Computed values

B1 sodium bromide, (001) slab, film thickness 8.9 Å by DFT-r2SCAN => EA 1.5 eV [observed: NaBr (Fm-3m): electron affinity = 0.4 eV (experimental parameter quoted from the review by Poole et al.)]
ordered SnS1.5Se0.5 (Pmc21, no. 26), nanosheet, 1 layer thick by r2SCAN+rVV10 (remark: doubtful) => EA 5.2 eV
W3SSe5, sheet by DFT-PBE (remark: doubtful) => EA 3.5 eV
ordered In0.5Ga0.5S0.5Se0.5 (R3m, no. 160), nanosheet, 2-layer-thick film by HSE06@PBE (remark: doubtful) => EA 4.7 eV